Q: What does DFT (r2SCAN) give for tetragonal intermetallic Ag8Al [I4/mmm, #139]?
A: The bulk modulus is 106 GPa.

Task: estimate the DFT (r2SCAN) result for monoclinic barium titanium oxide (BaTi2O5) [C2/m, #12].
Answer: volume 12.8 Å³/atom
Measurements on it find a volume of 12.68 Å³/atom (diffraction).

Task: estimate the DFT (PBEsol) result for KBi2 [Fd-3m] (remark: doubtful: the k-mesh, or the interpolation on it, may be too coarse).
Answer: density of states within about 0.2 eV of the Fermi level 0.298 states/eV per atom

Q: What does N12 give for trigonal intermetallic NbMn8Fe3 [P3m1, #156]?
A: The density of states within about 0.4 eV of the Fermi level is 1.395 states/eV per atom, the spin polarisation near the Fermi level is -3.65 % and the largest spin moment on one atom is 1.739 μB.

Q: What does DFT (PBEsol) give for orthorhombic copper cadmium mercury chloride (Cu4CdHgCl8) [Amm2, #38] (on the lattice of Cu4CdHgBr8)?
A: The computed band gap is 0.23 eV.

Task: estimate the CAM-B3LYP result for CuAs2O6 [P-1].
Answer: net magnetic moment 0.11 μB/atom

Q: What does DFT (r2SCAN) give for Mn4Ni5 [I4/mmm] (remark: not the ground state)?
A: The volume is 12.2 Å³/atom.

Task: estimate the HSE12s result for Sc2Co3Si [P63/mmc].
Answer: volume 13.2 Å³/atom
Measurements on Sc2Co3Si (P63/mmc) find a volume of 13.96 Å³/atom (diffraction).

Task: estimate the DFT-LDA result for C15 HfW2 [Fd-3m].
Answer: density of states within about 0.2 eV of the Fermi level 0.422 states/eV per atom, shear modulus (Hill average) 93.96 GPa, Young's modulus (Hill average) 250.4 GPa, elastic constant C11 357.8 GPa, elastic constant C12 194.6 GPa and elastic constant C44 103.3 GPa

Task: estimate the DFT (PBEsol) result for MgCd4STe4 [I-4m2].
Answer: elastic Debye temperature 170.7 K

Q: What does SevenNet-l3i5 (machine-learned potential) give for monoclinic iridium rhodium silicide (IrRhSi2) [P21/m, #11] (+1% biaxial strain in the (010) plane, other dimensions held)?
A: The energy relative to the unstrained cell is 4.525 meV/atom and the mean in-plane stress, positive in tension is 5.006 GPa.

Task: estimate the DFT (r2SCAN) result for monoclinic scandium silver vanadium oxide (ScAgV2O7) [C2, #5] (-0.8% uniaxial strain along [100]).
Answer: volume 13.7 Å³/atom